Calculated properties

With DFT (PBE), we obtain for Ru<sub>3</sub>Ir<sub>2</sub>Co (space group P-3m1) (uniaxial strain ε = -1.5% along [0001]) a mean density of states in a window of roughly ±0.2 eV centred on E<sub>F</sub> of 1.062 states/eV per atom, a spin polarisation near the Fermi level of -7.07 % and a largest local spin magnetic moment μ<sub>spin</sub> of 1.209 μB.

With DFT-LDA, we obtain for hexagonal TaSi<sub>2</sub> a mean density of states in a window of roughly ±0.2 eV centred on E<sub>F</sub> of 0.364 states/eV per atom.

With DFT (r2SCAN), we obtain for ReMoO<sub>6</sub> (space group P4/mmm) (uniaxial strain ε = +2% along [100]) a mean density of states in a window of roughly ±0.2 eV centred on E<sub>F</sub> of 0.159 states/eV per atom, a strain energy of 9.805 meV/atom and a uniaxial stress (tension positive) of 11.36 GPa.

Calculations on NiAs-type MoN (space group P6<sub>3</sub>/mmc) (under biaxial strain of +0.8% in the (11-20) plane) with DFT (PBEsol) yield a mean density of states in a window of roughly ±0.2 eV centred on E<sub>F</sub> of 0.476 states/eV per atom, a mean magnitude of the group velocity on the Fermi surface of 6.882 10⁵ m/s, a strain energy of 2.926 meV/atom and a mean in-plane stress σ<sub>∥</sub> (positive = tensile) of 6.156 GPa.

In experiments on Ag (Fm-3m), the plasma energy is 8.9 eV (Drude fit to optical data). With BLYP, we obtain for face-centered cubic Ag a mean density of states in a window of roughly ±0.2 eV centred on E<sub>F</sub> of 0.277 states/eV per atom, a mean magnitude of the group velocity on the Fermi surface of 14.29 10⁵ m/s, an unscreened plasma energy averaged over polarisation directions of 8.898 eV and a ρ<sub>0λ</sub> averaged over transport directions of 9.068 10⁻¹⁶ Ω m².

Calculations on Ti<sub>3</sub>Ag (space group Pm-3m) (+2% (001) biaxial strain, out-of-plane dimension fixed) with DFT (PBE) yield a mean density of states in a window of roughly ±0.2 eV centred on E<sub>F</sub> of 1.703 states/eV per atom, a mean magnitude of the group velocity on the Fermi surface of 1.609 10⁵ m/s, a spin polarisation near the Fermi level of -17.29 %, a largest local spin magnetic moment μ<sub>spin</sub> of 0.283 μB, a strain energy of 9.037 meV/atom and a mean in-plane stress σ<sub>∥</sub> (positive = tensile) of 4.391 GPa.

With DFT (r2SCAN), we obtain for LaMnGa<sub>2</sub> (space group P4/mmm) (under biaxial strain of +1.2% in the (001) plane) a mean density of states in a window of roughly ±0.2 eV centred on E<sub>F</sub> of 0.477 states/eV per atom, a mean magnitude of the group velocity on the Fermi surface of 4.330 10⁵ m/s, a spin polarisation near the Fermi level of -19.45 % and a largest local spin magnetic moment μ<sub>spin</sub> of 3.754 μB.

Calculations on WTaSeTe<sub>3</sub> (space group P3m1) with DFT-LDA yield a mean density of states in a window of roughly ±0.2 eV centred on E<sub>F</sub> of 0.671 states/eV per atom.

With DFT (PBEsol), we obtain for Ni<sub>2</sub>Cu<sub>3</sub> (space group C2/m) (under biaxial strain of +2% in the (001) plane) (remark: doubtful) a mean density of states in a window of roughly ±0.2 eV centred on E<sub>F</sub> of 0.772 states/eV per atom.

Calculations on MgVHg<sub>6</sub> (space group P-6m2) with DFT (PBE) yield a mean density of states in a window of roughly ±0.2 eV centred on E<sub>F</sub> of 0.649 states/eV per atom, a spin polarisation near the Fermi level of 39.86 % and a largest local spin magnetic moment μ<sub>spin</sub> of 2.863 μB.

With DFT-LDA, we obtain for MgAg<sub>2</sub>In (space group Fm-3m) ([111] axis strained by -4.5%, remaining dimensions unchanged) (remark: doubtful: the k-mesh, or the interpolation on it, may be too coarse) a mean density of states in a window of roughly ±0.2 eV centred on E<sub>F</sub> of 0.212 states/eV per atom and a mean magnitude of the group velocity on the Fermi surface of 13.59 10⁵ m/s.

Calculations on rock-salt YSb (space group Fm-3m) with r²SCAN+SOC yield a mean density of states in a window of roughly ±0.2 eV centred on E<sub>F</sub> of 0.111 states/eV per atom, a G<sub>Hill</sub> of 39.98 GPa, an isotropic Young's modulus in the Voigt–Reuss–Hill (VRH) scheme of 99.19 GPa, an elastic constant C<sub>11</sub> of 151.6 GPa, an elastic constant C<sub>12</sub> of 19.77 GPa and an elastic constant C<sub>44</sub> of 28.26 GPa.